Calculated properties

In the lab, PtO2 (P-3m1) shows a band gap of 1.8 eV (nanostructure, quoted from Jin et al.). With DFT-HSE06, we obtain for rhombohedral platinum(IV) oxide (space group R-3m) a calculated band gap of 3.05 eV.
Calculations on trigonal Ni2MnBr6 (space group P-31m) with r2SCAN+U yield a calculated band gap of 2.48 eV.
Calculations on cubic Cs2PbCdF6 (space group Fm-3m) with DFT-HSE06 yield a calculated band gap of 5.21 eV.
Calculations on orthorhombic KTaS3 (space group Pnma) with DFT-HSE06 yield a calculated band gap of 1.62 eV.